Computed values

| Formula | Symmetry | Case | Theory | Result | experimental value |
|---|---|---|---|---|---|
| monoclinic yttrium niobate | - | - | r2SCAN | density 5.527 g/cm^3; mean NN distance 1.952 Å; cell length a 7.085 Å; lattice parameter b 10.98 Å; c-axis lattice parameter 5.094 Å; conventional-cell β 131.8 ° | density = 5.57 g/cm³ (β-fergusonite, calculated from cell), a = 7.645, b = 10.999, c = 5.317 Å (structure refinement by Weitzel & Schröcke, on the paper's own axes) |
| Co₂NiSi₆ | No. 164 | Si(Co)⁰, 36-atom supercell | PBEsol | density of states within about 0.4 eV of the Fermi energy 0.225 states/eV per atom | - |